Simulation summary

When SiC in No. 187 is calculated with PBE, the DOS within ~0.2 eV of EF is 0.292 states/eV per atom, the average electron speed at the Fermi level is 10.66 10⁵ m/s and the relative total energy (R3m phase taken as zero) is 1307 meV atom⁻¹. We ran PBEsol on TaNbS3Se in P3m1 and found that its DOS within ~0.2 eV of EF is 0.827 states/eV per atom. When intermetallic MnBi in No. 194 (P = 3 GPa) is calculated with LDA, the DOS within ~0.2 eV of EF is 1.278 states/eV per atom, the average electron speed at the Fermi level is 2.549 10⁵ m/s, the spin polarisation in the vicinity of the Fermi level is -52.82 % and the largest atomic spin magnetic moment is 2.731 μB. As measured, MnBi (P63/mmc) at ambient pressure has an ordered moment of 4.18 μB (for Mn, 10 K, neutron powder diffraction). We ran LDA on Ni2PdIrSi2Ge2 in No. 6 and found that its DOS within ~0.2 eV of EF is 0.302 states/eV per atom. When a two-dimensional (2D) nanosheet of WNbS2Se2 (εxx = +1%, other strain components zero, x ∥ shortest lattice vector) is calculated with PBE, the DOS within ~0.2 eV of EF is 0.482 states/eV per atom. When the iron cobalt telluride Fe3CoTe4 in No. 115 (under biaxial strain of -1.5% in the (001) plane) is calculated with rev-vdW-DF2, the DOS within ~0.2 eV of EF is 0.866 states/eV per atom, the spin polarisation in the vicinity of the Fermi level is -2.00 %, the largest atomic spin magnetic moment is 1.971 μB, the energy difference ΔE with respect to the unstrained lattice is 3.652 meV atom⁻¹ and the mean biaxial stress (tension positive) is -1.783 GPa. When intermetallic CoAgAl6 in No. 187 is calculated with PBE, the DOS within ~0.2 eV of EF is 0.498 states/eV per atom. When Cu3Au-type AuAg3 is calculated with r2SCAN, the DOS within ~0.2 eV of EF is 0.247 states/eV per atom and the average electron speed at the Fermi level is 11.39 10⁵ m/s. When AlCu in P4/mmm (+2.25% biaxial strain in the (001) plane) is calculated with PBE+D3, the DOS within ~0.2 eV of EF is 0.312 states/eV per atom and the average electron speed at the Fermi level is 8.986 10⁵ m/s. When NbSF2 in No. 123 (under biaxial strain of -1.5% in the (001) plane) is calculated with revPBE, the DOS within ~0.2 eV of EF is 0.471 states/eV per atom, the average electron speed at the Fermi level is 4.921 10⁵ m/s and the mean biaxial stress (tension positive) is -4.255 GPa. When the cobalt palladium germanide CoPdGe2 in No. 31 (ε_[100] = -1.5%, uniaxial) is calculated with rSCAN, the DOS within ~0.2 eV of EF is 0.353 states/eV per atom, the energy difference ΔE with respect to the unstrained lattice is 0.800 meV atom⁻¹ and the axial stress under uniaxial loading (tensile positive) is -0.994 GPa. We ran LDA on intermetallic CoFePt2Ni4 in No. 47 and found that its DOS within ~0.2 eV of EF is 1.350 states/eV per atom, its spin polarisation in the vicinity of the Fermi level is -58.71 % and its largest atomic spin magnetic moment is 2.705 μB. When a two-dimensional (2D) nanosheet of CuSr2O2I2 (biaxial in-plane strain ε = -0.5%) is calculated with PBE (remark: doubtful), the DOS within ~0.2 eV of EF is 0.136 states/eV per atom and the average in-plane stress (tensile positive) is -0.631 N/m. When ReSSe in P-3m1 is calculated with r²SCAN+rVV10, the DOS within ~0.2 eV of EF is 0.730 states/eV per atom. When intermetallic Ta2Mo3Co3 in No. 38 (P = 10 GPa) is calculated with MS2, the DOS within ~0.2 eV of EF is 1.123 states/eV per atom. We ran PBE on the gold copper germanide AuCuGe2 in No. 164 (+2% biaxial (10-10) strain at constant perpendicular cell length) and found that its DOS within ~0.2 eV of EF is 0.377 states/eV per atom, its average electron speed at the Fermi level is 9.579 10⁵ m/s, its energy difference ΔE with respect to the unstrained lattice is 7.997 meV atom⁻¹ and its mean biaxial stress (tension positive) is 3.633 GPa. When NiTiGeSi in No. 31 (shear strain of +6.75% between the [001] and [100] directions) is calculated with LDA, the DOS within ~0.2 eV of EF is 0.330 states/eV per atom. We ran r2SCAN on intermetallic Ni2In3 in No. 164 and found that its DOS within ~0.2 eV of EF is 0.326 states/eV per atom. We ran optB86b-vdW on intermetallic Cu2AuSn in No. 225 (in the unit cell of Cu2NiSn) and found that its DOS within ~0.2 eV of EF is 0.209 states/eV per atom and its average electron speed at the Fermi level is 12.51 10⁵ m/s. When collapsed tetragonal Fe2CaAs2 (under biaxial strain of -1.6% in the (110) plane) is calculated with LDA (VWN), the DOS within ~0.2 eV of EF is 0.479 states/eV per atom. When InBNP in P3m1 is calculated with rev-vdW-DF2, the DOS within ~0.2 eV of EF is 0.353 states/eV per atom. We ran PBE on intermetallic V3PdCu3Mg in No. 99 (under biaxial strain of +1.2% in the (001) plane) (remark: doubtful: the average over energy may be far from the value at the Fermi level itself, and can even change the other way) and found that its DOS within ~0.2 eV of EF is 0.598 states/eV per atom. When the cobalt zirconium phosphide CoZrP2 in No. 129 (ε_[001] = +1%, uniaxial) is calculated with LDA, the DOS within ~0.2 eV of EF is 0.628 states/eV per atom. When B1 LuSe is calculated with PBEsol, the DOS within ~0.2 eV of EF is 0.491 states/eV per atom and the average electron speed at the Fermi level is 8.355 10⁵ m/s.